| formula | symmetry | case | functional | remark | result | observed |
|---|---|---|---|---|---|---|
| HfRh4In2Si | P4/mmm | - | rMS-RPBEl | - | density of states within about 0.2 eV of the Fermi level 0.457 states/eV per atom | - |
| B20-type manganese monogermanide | - | [001] axis strained uniaxially by +3% | HSE06 | - | magnetic moment 1.4 μB/atom | unstrained MnGe (cubic B20 (FeSi type), P213): saturation moment per atom = 1 μB (ceramic, high-field magnetisation) |
| TiGeO4 | I-4 | lattice parameters set to SiGeO4 values | r²SCAN | - | computed smallest direct gap 4.820 eV | - |
| HfTiNi4Si4 (hafnium titanium nickel silicide) | Cmmm | - | GGA-PBEsol | - | density of states within about 0.2 eV of the Fermi level 0.710 states/eV per atom | - |
| La2CoCuO6 (lanthanum cobalt copper oxide) | R-3 | - | v2-sregTM | - | largest spin moment on one atom 0.718 μB | - |
| Y2RePt3Si4 (yttrium rhenium platinum silicide) | P-4m2 | ε_biax = +1.5% in the (001) plane | PET-MAD-S 1.6 (machine-learned potential) | - | volume 17 Å³/atom | - |
| hexagonal ditungsten trinitride | - | [0001] axis strained uniaxially by +2.4% | HISS+SOC | - | computed band gap 0.0 eV | - |
| MnMgTeO6 | P312 | at a pressure of 2 GPa | HSE06 | not the ground state | largest spin moment on one atom 2.898 μB | - |
| AgInGeSe4 | I-4 | - | WC | - | formation energy -0.3 eV/atom | - |
| SbTiO3 | R3m | - | vdW-DF-cx+U+SOC | - | largest spin moment on one atom 0.903 μB; largest orbital moment on one atom, in size 0.001 μB | - |
| C2H4N2Se2 | P21/c | on the lattice of C2H4N2S2 | PBEsol+D3 | - | computed smallest direct gap 1.655 eV | - |
| Ga3PAsSb | P3m1 | - | LDA | - | formation energy -0.2 eV/atom | - |